Simulation summary

DFT-PBEsol gives TiS2 (I-42d) a density ρ of 2.574 g/cc, a nearest-neighbor distance averaged over all atoms of 2.260 angstrom, a lattice parameter a of 5.387 angstrom, a c-axis lattice parameter of 9.956 angstrom and a Ti-site bond length averaged over the 4 nearest neighbours of 2.260 angstrom. As measured, TiS2 (P-3m1) has a density of 3.28 g/cm³. DFT-PBE gives CaBiI (Fmmm) a cell volume per atom of 34.7 Å^3/atom. HSE06@PBE predicts that BaAg2Se2 (I4/mmm) has a theoretical bandgap of 1.36 eV. DFT-PBE gives CaMgF2I2 (R-3m) a density ρ of 2.912 g/cc, a nearest-neighbor distance averaged over all atoms of 2.360 angstrom, a lattice parameter a of 5.829 angstrom, a c-axis lattice parameter of 20.70 angstrom and a Mg-site bond length averaged over the 2 nearest neighbours of 2.589 angstrom. r²SCAN+rVV10 gives InGaS2 (P63mc) a directionally averaged hole effective mass (harmonic mean) of 0.394 m_e, a G_Hill of 19.64 GPa, a Hill Young's modulus EH of 49.21 GPa, a second-order elastic constant C11 of 97.68 GPa and a second-order elastic constant C12 of 29.86 GPa. DFT (LDA) predicts that HfRh3 (Pm-3m) (-1.2% biaxial strain in the (001) plane) has a density of states within about 0.2 eV of the Fermi energy of 0.917 states/eV per atom and an average band velocity magnitude at EF of 4.236 10⁵ m/s. HSE06@PBE predicts that cubic Cs3Sb (Fm-3m) (-2.4% uniaxial deformation along [110]) has a theoretical bandgap of 1.43 eV. Experiment gives unstrained Cs3Sb (DO3, Fm-3m) a band gap of 1.6 eV. DFT-PBE predicts that In3AlSb3As (Pm) (+3.6% uniaxial deformation along [010], cell otherwise fixed) has a nearest-neighbor distance averaged over all atoms of 2.753 angstrom, a shortest As–neighbor distance in the first coordination shell of 2.678 angstrom and a largest As–ligand distance in the first coordination shell of 2.762 angstrom. DFT-PBE gives Hf2ZrS6 (R-3) a theoretical bandgap of 0.82 eV. DFT-PBE gives SiWO5 (Pm) (biaxially strained by +1.5% in the (001) plane, cell otherwise fixed) (remark: doubtful) an effective mass of electrons of 1.62 m_e. DFT (r2SCAN) gives TiTaGeSi3 (C222) a lattice parameter a of 4.848 angstrom, a unit-cell parameter b of 8.402 angstrom, a c-axis lattice parameter of 8.628 angstrom, a density ρ of 7.289 g/cc, a nearest-neighbor distance averaged over all atoms of 2.535 angstrom and a shortest Ti–neighbor distance in the first coordination shell of 2.563 angstrom. DFT-PBEsol gives GeSi7 (R3m) (using the SnSi7 cell parameters) a lowest Γ-point phonon frequency excluding acoustic modes (imaginary reported as negative) of 78.29 cm^-1. optB88-vdW predicts that InCu7O4 (C2/m) has an effective mass of electrons of 0.27 m_e. DFT-PBEsol gives KH2N (I-4) (at a pressure of 2 GPa) an effective mass of electrons of 0.53 m_e. AM05 predicts that GaAl4As5 (I-4) (on the lattice of GaAl4P5) has a directionally averaged hole effective mass (harmonic mean) of 0.244 m_e. GFN1-xTB (tight binding) gives Ga2AlP3 (I-4m2) (remark: without LO-TO splitting) a highest-frequency Γ mode without LO–TO splitting of 385 cm^-1. GW (G0W0@PBE) gives rock salt BaS (Fm-3m) a theoretical bandgap of 3.59 eV. Experimentally, it has a band gap of 3.81 eV (NaCl type, single crystal, 2 K, indirect, X conduction band to Gamma valence band). DFT-PBE gives AuCu3Sn4 (C2/m) a density of states within about 0.2 eV of the Fermi energy of 0.340 states/eV per atom. DFT-PBE gives La4PdCoO8 (C2/m) a density of states within about 0.4 eV of the Fermi energy of 0.305 states/eV per atom and a spin polarisation near the Fermi level of -55.77 %. DFT-PBE predicts that HfZr2TiSe8 (I-42m) (remark: doubtful: the gap is so narrow that the bands may be inverted) has a directionally averaged hole effective mass (harmonic mean) of 0.366 m_e. rigid-ion Morse (force field) gives GdScO3 (Pnma) (+1.6% uniaxial strain along [010]) a total energy per atom referenced to zero strain of 1.911 meV/atom and a σ_uniaxial (tensile > 0) of 2.930 GPa. PBE+D3(BJ) predicts that CdMgTe2 (P3m1) (-1.6% isotropic strain within the (0001) plane) has a cell volume per atom of 33.0 Å^3/atom. DFT-PBEsol gives In2SbF (P4/nmm) (on the lattice of In2AsF) a nearest-neighbor distance averaged over all atoms of 2.696 angstrom and a Sb-site bond length averaged over the 5 nearest neighbours of 3.004 angstrom. DFT-PBEsol gives AuPdSn2 (P-31m) (at a pressure of 4 GPa) (remark: doubtful) a density of states within about 0.4 eV of the Fermi energy of 0.341 states/eV per atom. PBE+U predicts that LiPbV2F9 (C2/c) has a largest local spin magnetic moment μ_spin of 1.900 μB. DFT (r2SCAN) gives delta′-NbN a density of states within about 0.2 eV of the Fermi energy of 0.183 states/eV per atom and an average band velocity magnitude at EF of 4.377 10⁵ m/s. DFT (r2SCAN) predicts that an ultrathin sheet of MnBr2 (using the MnCl2 cell parameters) has a CBM depth below vacuum of 3.96 eV. DFT (r2SCAN) gives WCu (R-3m) a cell volume per atom of 14.1 Å^3/atom. DFT-PBEsol predicts that rock salt SnS (Fm-3m) has a density ρ of 5.309 g/cc, a nearest-neighbor distance averaged over all atoms of 2.867 angstrom, a lattice parameter a of 5.735 angstrom and a minimum pair distance r_min around Sn sites of 2.867 angstrom. When it is measured, a = 5.8 Å (diffraction). When SnS (Pnma) is measured, the density is 5.08 g/cm³ (288 to 298 K). HSE06@PBE gives a sheet of In4TeSSe2 a theoretical bandgap of 2.01 eV. SevenNet-0 (machine-learned potential) predicts that an ultrathin sheet of VSe2 (+0.8% in-plane biaxial strain) (remark: not the ground state) has a lowest Γ-point phonon frequency excluding acoustic modes (imaginary reported as negative) of 115.5 cm^-1. DFT-PBEsol gives BaSrZr2O6 (Pmm2) (-2% uniaxial strain along [100]) a theoretical bandgap of 3.29 eV.